Ta7Pt (I4/mmm) by LDA (VWN) => mean density of states in a window of roughly ±0.2 eV centred on EF 0.698 states/eV per atom
Pb5STe4 (C2/m) by optB88-vdW (remark: doubtful) => electron effective mass m* 0.13 m_0
ZrTi3Au4 (P4mm) by PBEsol => mean atomic volume 17.2 Å³ per atom
rocksalt ZrO (Fm-3m) by PBEsol => mean atomic volume 11.7 Å³ per atom; vs observed: volume 12.33 Å³/atom (diffraction)
InGaPAs (R3m), -4.5% biaxial strain in the (0001) plane, other dimensions held by CHGNet 0.3.0 (machine-learned potential) => E_strained − E_unstrained 38.86 meV per atom, mean in-plane stress (negative in compression) -6.737 GPa
La3GaO (P4/mmm) by SCAN+rVV10 => mean atomic volume 23.8 Å³ per atom
NiGe (P213), on the lattice of NiSi by PBEsol (remark: without LO-TO splitting) => maximum zone-center phonon frequency (no LO-TO splitting) 317 cm-1
Pd2In3 (P-3m1), +2% uniaxial strain along [11-20], other dimensions held by PET-OMat-S (machine-learned potential) => E_strained − E_unstrained 2.962 meV per atom, uniaxial stress (tension positive) 2.240 GPa
CsRbIn2Br6 (Cm) by PBEsol+D3 => electron effective mass m* 1.18 m_0
CaAg2Ga3 (P6/mmm) by PBEsol => bulk modulus B0 74 GPa
Zr4CuGaC2 (P-6m2) by PBEsol => heat of formation -0.62 eV atom⁻¹
spinel CdAl2O4 (Fd-3m) by r2SCAN => cell length a 8.376 Å, density ρ 5.208 g/cm^3, mean nearest-neighbour distance 1.964 Å, average distance from Cd to its 4 nearest neighbors 2.106 Å
HgZnSeS (Cc), +1.2% uniaxial strain along [010] by MACE-MPA-0 (machine-learned potential) => lowest optical phonon frequency at Γ (imaginary shown as negative) 34.58 cm-1
CdSnPAs (I212121) by LDA => mean atomic volume 25.8 Å³ per atom
HgTl2SnI4 (C2/m) by HSE06 (remark: doubtful) => hole effective mass (harmonic mean over directions) 0.671 m_0
Hf2GeS4Se2 (Cm), -0.5% uniaxial strain along [010] by HSE06+D3(BJ) (remark: without LO-TO splitting) => maximum zone-center phonon frequency (no LO-TO splitting) 370 cm-1
CsKSb2O4 (C2) by r2SCAN+rVV10 => hole effective mass (harmonic mean over directions) 3.322 m_0
Cs2ThI4Br2 (C2/m) by PBEsol => heat of formation -1.74 eV atom⁻¹
Hg3S2Se (C2/c) by PBEsol => bulk modulus B0 21 GPa
RbCdSbBr3Cl3 (P1), +1.6% uniaxial strain along [100] by r2SCAN => E_strained − E_unstrained 0.357 meV per atom, uniaxial stress (tension positive) 0.200 GPa
LaZnIn2 (P4/mmm) by r2SCAN => basal-plane ρλ 17.09 10⁻¹⁶ Ω m², out-of-plane (c-axis) ρλ product 18.57 10⁻¹⁶ Ω m²
Au3BiTe4 (C2/m) by HSE06 => theoretical band gap 0.00 eV
CoRh (Amm2) by PBEsol => bulk modulus B0 241 GPa
In2GaAlSb2P2 (P1) by PET-OMat-S (machine-learned potential) => heat of formation -0.22 eV atom⁻¹